Computed values

rutile TiO2 in P42/mnm, no. 136, at 5 GPa
functional: PBE
ε(0): 558
experiment: TiO2 (rutile, P42/mnm) at ambient pressure: static permittivity 100 (298 K)

MgZnO2 in Pm, +1.5% shear strain between [001] and [010]
functional: PBEsol
ε(0): 8

O4 Sn1 Zr1 in Cmmm, no. 65
functional: PBE
ε(0): 21

tetragonal GeO2, -0.8% uniaxial strain along [100]
functional: PBEsol
ε(0): 14
experiment: unstrained GeO2 (P42/mnm): static permittivity 14.5 (single crystal, in the basal plane, infrared reflectance)

As3 Hg1 Li1 O6 in R3, no. 146
functional: PBEsol
ε(0): 10

wurtzite GaN in P63mc, +4.5% biaxial strain in the (0001) plane, other dimensions held
functional: PBE
remark: doubtful
ε(0): 13
experiment: unstrained GaN (wurtzite, P63mc): static permittivity 8.9

WMoS4 in P-6m2, at 6 GPa
functional: PBE+D3(BJ)
ε(0): 14

rock-salt ZnO in Fm-3m, no. 225, +1.6% biaxial strain in the (001) plane
functional: PBEsol
ε(0): 33
experiment: unstrained ZnO (P63mc): static permittivity 8.84 (300 K, for longitudinal acoustic mode)

Al4 Mg1 O8 Zn1 in F-43m, no. 216
functional: PBEsol
ε(0): 8

F2 Sr1 in Pnma, no. 62, +2.4% shear strain between [001] and [010]
functional: PBE
ε(0): 11
experiment: F2 Sr1 (Fm-3m): static permittivity 6.46 (at 300 K, by the method of substitution, on single crystals)

AlB2N3 in P63mc, +1% biaxial strain in the (0001) plane, other dimensions held
functional: LDA
ε(0): 9

Al1 In1 O4 Zn1 in Imma, no. 74
functional: PBEsol
ε(0): 11

AlBNP in P3m1, -1% biaxial strain in the (0001) plane
functional: PBE
ε(0): 10

Mo1 O6 Tl2 in P-31m, no. 162, on the lattice of In2MoO6
functional: PBEsol
ε(0): 57

Ge1 O4 Si1 in Cmmm, no. 65, +4.5% shear strain between [010] and [100]
functional: PBE
ε(0): 13

C1 F1 K1 O3 Sr1 in P-6m2, no. 187, +1.5% uniaxial strain along [0001]
functional: r²SCAN
ε(0): 10

sulvanite-type Cu3TaSe4 in P-43m, +2.4% uniaxial strain along [111], other dimensions held
functional: r2SCAN+D3(BJ)
ε(0): 7

Ga2PAs in Pmn21, -1% biaxial strain in the (001) plane
functional: PBEsol
remark: doubtful
ε(0): 14

Al1 Ga1 P2 in P-4m2, no. 115
functional: PBE
ε(0): 12

Bi1 O4 Sb1 in Cmmm, no. 65, +2.4% uniaxial strain along [010]
functional: PBE
ε(0): 30
experiment: unstrained Bi1 O4 Sb1 (C2/c): static permittivity 20.1 (powder, dielectric measurement at 1 MHz)

N4 Si2 Zr1 in R3m, no. 160, +2.4% biaxial strain in the (0001) plane
functional: PBEsol
ε(0): 27

Hf1 O4 Zr1 in P-4m2, no. 115, +2.4% uniaxial strain along [001]
functional: PBEsol
ε(0): 72
experiment: Hf0.5Zr0.5O2 (alloy, mixed orthorhombic/tetragonal): static permittivity 36 (298 K, 10 nm ALD film, oxygen-rich (10 s ozone dose), 1 kHz, zero bias, small-signal capacitance)

Al1 In1 N3 Sc1 in P3m1, no. 156, +1% biaxial strain in the (0001) plane
functional: PBEsol
ε(0): 36

wurtzite CdS, -2.4% uniaxial strain along [11-20]
functional: LDA
remark: doubtful
ε(0): 10
experiment: unstrained CdS (P63mc): static permittivity 9.12

wurtzite AlN, +3.6% biaxial strain in the (0001) plane, other dimensions held
functional: PBEsol
ε(0): 10
experiment: unstrained AlN (2H, P63mc): static permittivity 8.5

Ge1 O4 Ti1 in Cmmm, no. 65, on the lattice of GeSiO4
functional: PBEsol
ε(0): 27

CuAu-ordered GaInP2 in P-4m2, no. 115, +1.6% biaxial strain in the (001) plane
functional: PBEsol
remark: doubtful
ε(0): 14

Al2 Ga1 P3 in P3m1, no. 156, on the lattice of GaAl2As3
functional: PBE
remark: doubtful
ε(0): 13

GaSc3O6 in R-3, at 12 GPa
functional: PBE
ε(0): 16

rock-salt NaBr in Fm-3m, no. 225, -2.4% biaxial strain in the (001) plane
functional: PBEsol
ε(0): 6
experiment: unstrained NaBr (NaCl structure, Fm-3m): static permittivity 6.11 (200 K)

Hf2SnGeO8 in P2/m
functional: PBEsol
ε(0): 19

wurtzite BeS, at 20 GPa
functional: PBEsol
ε(0): 7